We ran PET-OMAD-S (machine-learned potential) on CsCl-type CsI and found that its average volume per atom is 45.6 A^3/atom. In the lab, it shows a volume of 47.62 Å³/atom (diffraction).

We ran PBE on GeSi7 (P-4m2) (-1% biaxial strain in the (001) plane) and found that its min. optical phonon freq. at Γ (imag. as negative) is 100.7 cm^-1.

We ran PBE on Hg4SSe3 (Cm) and found that its average volume per atom is 29.9 A^3/atom.

We ran GW (G0W0 from PBE) on ZnSe (P6₃mc, hexagonal) (on the lattice of ZnS) and found that its calculated minimum direct band gap is 2.970 eV. Measurements on unstrained ZnSe (wurtzite, P63mc) find a band gap of 2.8 eV (300 K, direct).

We ran LDA on ZrN (Fm3̄m, cubic) (on the lattice of TiN) and found that its average DOS within approximately ±0.2 eV of the Fermi level is 0.255 states/eV per atom and its ⟨v_F⟩ is 12.33 10⁵ m/s.

When MoCo₂ (Fd3̄m, cubic) is calculated with LDA, the net spin moment is 0.20 Bohr magnetons per atom.

We ran MACE-MPA-0 (machine-learned potential) on Pt₃Zn₅ (Pmm2, orthorhombic) (+0.75% biaxial strain in the (001) plane) and found that its average volume per atom is 14.8 A^3/atom.

When SnReS₄ (P3m1, trigonal) is calculated with rev-vdW-DF2, the average volume per atom is 20.5 A^3/atom.

When Sr₂ScTaO₆ (Amm2, orthorhombic) is calculated with PBE (remark: doubtful), the hole effective mass (harmonic mean over directions) is 1.512 m0.

We ran PBE on SnWO₅ (I4mm, tetragonal) (at 1.5 GPa) and found that its average volume per atom is 18.7 A^3/atom.

When Ga4As3P (Pmm2) is calculated with GFN1-xTB (tight binding), the min. optical phonon freq. at Γ (imag. as negative) is 60.92 cm^-1.

When Al₂BN₃ (P3m1, trigonal) is calculated with PBEsol (remark: doubtful), the electron band mass is 0.67 m0.

We ran PBEsol on TaWSe₂Te₂ (P3m1, trigonal) (+1% biaxial strain in the (0001) plane) and found that its calculated VBM–CBM gap is 0.00 eV.

We ran PET-MAD-S 1.6 (machine-learned potential) on Al5As4Sb (I-4m2) and found that its average volume per atom is 24.2 A^3/atom.

We ran PBEsol on Ru11Rh (Amm2) and found that its average volume per atom is 13.3 A^3/atom.

When AuVO₄ (C2/c, monoclinic) is calculated with PBE+U, the heat of formation is -1.55 eV per atom.

We ran MACE-MPA-0+D3(BJ) (machine-learned potential) on MgSn₅O₆ (P4mm, tetragonal) and found that its min. optical phonon freq. at Γ (imag. as negative) is 28.22 cm^-1.

We ran PBEsol on NiCu2Zn (P4/mmm) (-3% uniaxial strain along [001]) and found that its calculated VBM–CBM gap is 0.00 eV.

We ran PBEsol on LuRe6Sn6 (P6/mmm) (+1.2% biaxial strain in the (0001) plane) and found that its average volume per atom is 18.7 A^3/atom.

When CsSrGa₄H₄ (P2/m, monoclinic) is calculated with PET-OMat-S (machine-learned potential), the B_0 is 30 GPa.

We ran Stillinger-Weber (force field) on wurtzite ZnS (P63mc) (-2.4% biaxial strain in the (0001) plane) and found that its elastic strain energy is 10.12 meV atom⁻¹ and its avg. in-plane stress (+ = tension) is -4.060 GPa.

We ran r²SCAN on cubic perovskite CsPbF₃ (+2% biaxial strain in the (001) plane) and found that its average volume per atom is 22.9 A^3/atom. As measured, unstrained CsPbF3 (Pm-3m) has a volume of 21.77 Å³/atom (diffraction).

We ran PBEsol on Fe₂PdMn (P3m1, trigonal) (-1% biaxial strain in the (0001) plane) (remark: not the ground state; doubtful) and found that its average volume per atom is 11.4 A^3/atom.

We ran r²SCAN on Ag₅CoSi₂O₈ (C2, monoclinic) and found that its net spin moment is 0.25 Bohr magnetons per atom.

When perovskite YCrO₃ is calculated with PBE (remark: not the ground state), the average volume per atom is 11.2 A^3/atom.

When NiPS₃ (C2/m, monoclinic) (+1.5% biaxial strain in the (001) plane) is calculated with rVV10 (remark: without LO-TO splitting), the top zone-centre optical mode is 521 cm^-1. Measurements on unstrained NiPS3 (monoclinic layered, C2/m) find a highest zone-centre phonon of 589.6 cm⁻¹ (single crystal, 4 K, Raman scattering).

We ran PBEsol on a sheet of WMoSe3Te (+1.5% uniaxial strain in its plane, at right angles to a shortest lattice vector) (remark: doubtful) and found that its ionization potential (IP) is 5.35 eV.

We ran PBEsol on ordered LaIn₀.₅Ga₀.₅O₃ (R3, rhombohedral) and found that its B_0 is 136 GPa.

We ran HSE06@PBE on matlockite-type BaFCl (at 4.5 GPa) and found that its calculated VBM–CBM gap is 6.73 eV.

We ran r²SCAN on NiPt₂ (Fm3̄m, cubic) and found that its net spin moment is 0.71 Bohr magnetons per atom.

We ran PBEsol on vacancy-ordered double perovskite Cs2PtCl6 (Fm-3m) (-0.75% biaxial strain in the (001) plane) and found that its min. optical phonon freq. at Γ (imag. as negative) is 49.11 cm^-1, its orientationally averaged electronic relative permittivity ε_r,∞ is 3.274 and its long-wavelength refractive index n_∞ averaged over polarisation directions is 1.810. Experiment gives unstrained Cs2PtCl6 (cubic I1_1, Fm-3m) a refractive index of 1.757 (at 589 nm).

We ran PBE+D3(BJ) on Mg2Cd2ZnHgTe6 (C2) (+1% biaxial strain in the (100) plane) and found that its hole effective mass (harmonic mean over directions) is 0.163 m0.